First-principles data

SrGeV$_{2}$O$_{8}$ (space group C2/c) was studied in DFT (r2SCAN), where its C$_{11}$ equals 97.7 GPa, its C$_{12}$ equals 57.2 GPa, its C$_{13}$ equals 30.9 GPa, its C$_{22}$ equals 199 GPa, its C$_{23}$ equals 58.5 GPa and its C$_{33}$ equals 120 GPa.
Within DFT (r2SCAN), SrIrO$_{3}$ (space group C2/c) is found to have a Sr 4d PDOS at E$_{F}$ (states/eV/Sr atom) of 0.036, an Ir 5d PDOS at E$_{F}$ (states/eV/Ir atom) of 1.00 and an O 2p PDOS at E$_{F}$ (states/eV/O atom) of 0.28.
Ba2MnZrS6 (space group P21/c) was studied in DFT (r2SCAN), where its Ba 5p electron count per atom (filled states) equals 6.0, its E$_{F}$-referenced center of mass of the occupied Ba 5p partial DOS equals -11.94 eV, its Mn 3d electron count per atom (filled states) equals 5.3, its E$_{F}$-referenced center of mass of the occupied Mn 3d partial DOS equals -3.50 eV, its Zr 4d electron count per atom (filled states) equals 2.8 and its S 3p electron count per atom (filled states) equals 4.9.
Within DFT (r2SCAN), GdCuO3 (space group Pnma) is found to have a band gap pressure coefficient of -5.7 meV/GPa, a theoretical dE_g/d ln V of 0.66 eV, a logarithmic volume derivative of the magnetic moment of 0.01 and a bulk modulus of 117 GPa.
Within r2SCAN+rVV10, K$_{3}$CePu$_{3}$Se$_{8}$ (space group R$\bar{3}$m) is found to have a density of electronic states at ε$_{F}$ of 0.90 per eV per atom.
PuPd$_{5}$Al$_{2}$ (space group I4/mmm) was studied in DFT (r2SCAN), where its average Bader charge of Pu equals 1.42 e, its average Bader charge of Pd equals -1.06 e and its average Bader charge of Al equals 1.95 e.
MgTi2Pt2 (space group P4/mbm) was studied in DFT (r2SCAN), where its imaginary dielectric function ε$_{2}$ (interband only) at 0.5 eV equals 76, its imaginary dielectric function ε$_{2}$ (interband only) at 0.75 eV equals 52, its imaginary dielectric function ε$_{2}$ (interband only) at 1 eV equals 34, its imaginary dielectric function ε$_{2}$ (interband only) at 1.25 eV equals 31, its imaginary dielectric function ε$_{2}$ (interband only) at 1.5 eV equals 29 and its imaginary dielectric function ε$_{2}$ (interband only) at 2 eV equals 22.
Within DFT (r2SCAN), YCuAu (space group P$\bar{6}$m2) is found to have an Y 4d electron count per atom (filled states) of 2.1, an E$_{F}$-referenced center of mass of the occupied Y 4d partial DOS of -2.64 eV, a Cu 3d electron count per atom (filled states) of 9.7, an E$_{F}$-referenced center of mass of the occupied Cu 3d partial DOS of -2.86 eV, an Au 5d electron count per atom (filled states) of 9.6 and an E$_{F}$-referenced center of mass of the occupied Au 5d partial DOS of -5.20 eV.
CsFe$_{2}$PuCl$_{8}$ (space group C2) was studied in r2SCAN+U+rVV10 shifted to the HSE06 gap, where its index of refraction along b at a wavelength of 589 nm equals 1.69, its index of refraction at 589 nm along a principal axis tilted 21° from a equals 1.71 and its refractive index at 12° from [001] at a wavelength of 589 nm equals 1.74.
EuMoO$_{4}$F (space group P2$_{1}$/c) was studied in DFT (r2SCAN), where its average Bader charge of Eu equals 2.26 e, its average Bader charge of Mo equals 2.77 e, its average Bader charge of O equals -1.06 e and its average Bader charge of F equals -0.78 e.
Within r2SCAN+rVV10, TiSbS$_{4}$ (space group C2/m) is found to have an average Bader volume of Ti of 9.0 Å3, an average Bader volume of Sb of 16.1 Å3 and an average Bader volume of S of 26.3 Å3.
Within r2SCAN+U, K2NiF4-type La$_{2}$NiO$_{4}$ is found to have a largest magnetic moment from the spin density integrated over an atomic sphere of 1.60 μB. Experimentally, La2NiO4 (P42/ncm) has an ordered moment of 1.7 μB (for Ni, roughly).